Simulation summary

When cubic spinel CuIn5S8 is calculated with DFT-r2SCAN, the volume per atom is 22.1 Å³/atom.
We ran DFT-r2SCAN on Fe3GaGe2 (P6/mmm) and found that its volume per atom is 14.5 Å³/atom.
We ran DFT-r2SCAN on Cd6FeO8 (I4/mmm) and found that its volume per atom is 13.3 Å³/atom.
When Al2(CN2)3 (R-3c) is calculated with HSEsol, the volume per atom is 10.5 Å³/atom.
When La5Os2O12 (C2/m) is calculated with DFT-r2SCAN, the volume per atom is 15.2 Å³/atom.
We ran DFT-r2SCAN on Y3Ni4Ga4 (Immm) and found that its volume per atom is 17.5 Å³/atom.
We ran DFT-r2SCAN on hexagonal YPdAl (P-62m) and found that its volume per atom is 19.9 Å³/atom.
We ran DFT-r2SCAN on TiSi2O6 (C2/c) and found that its volume per atom is 11.6 Å³/atom.
We ran DFT-r2SCAN on TlPt2S3 (P-3m1) and found that its volume per atom is 22.3 Å³/atom.
We ran DFT-r2SCAN on Sc5CO5 (C2/m) and found that its volume per atom is 11.9 Å³/atom.
When Ta5N6 (P63/mcm) is calculated with DFT-PBEsol, the volume per atom is 10.9 Å³/atom. Experimentally, it has a volume of 10.92 Å³/atom (diffraction).
When TaMoN (P4/nmm) is calculated with DFT-r2SCAN, the volume per atom is 12.3 Å³/atom. In the lab, it shows a volume of 12.34 Å³/atom (diffraction).
We ran r²SCAN+rVV10 on BaAu2S2 (I41/amd) and found that its volume per atom is 26.3 Å³/atom. In the lab, it shows a volume of 26.10 Å³/atom (293 K, diffraction).
When Sc3SnN2 (P63/mmc) is calculated with DFT-r2SCAN, the volume per atom is 15.0 Å³/atom.
We ran r²SCAN+rVV10 on Ba3Pb2(BO3)3Cl (C2221) and found that its volume per atom is 16.4 Å³/atom. When it is measured, the volume is 16.68 Å³/atom (296 K, diffraction).
When WMn3B4 (Pmm2) is calculated with DFT-r2SCAN, the volume per atom is 9.0 Å³/atom.
When Ag2GaBTe4 (I-4) is calculated with DFT-HSE06, the volume per atom is 27.5 Å³/atom.
We ran DFT-PBEsol on Er3InN (Pm-3m) and found that its volume per atom is 20.7 Å³/atom. Experimentally, Er3InN (Pm-3m) has a volume of 21.25 Å³/atom (diffraction).
We ran r²SCAN+rVV10 on RbCd4P3 (R-3m) and found that its volume per atom is 24.9 Å³/atom.
When SnTaS2 (P63/mmc) is calculated with DFT-PBEsol, the volume per atom is 20.4 Å³/atom. In experiments on it, the volume is 20.49 Å³/atom (diffraction).
When Ta2W5 (R-3m) is calculated with DFT-r2SCAN, the volume per atom is 16.4 Å³/atom.
We ran HSE06+D3 on Ca2In2SeS4 (P-3m1) and found that its volume per atom is 24.7 Å³/atom.
We ran r²SCAN+rVV10 on half-Heusler HfCoBi and found that its volume per atom is 19.2 Å³/atom.
When ScTiAs (P4/nmm) is calculated with r²SCAN+rVV10, the volume per atom is 17.7 Å³/atom.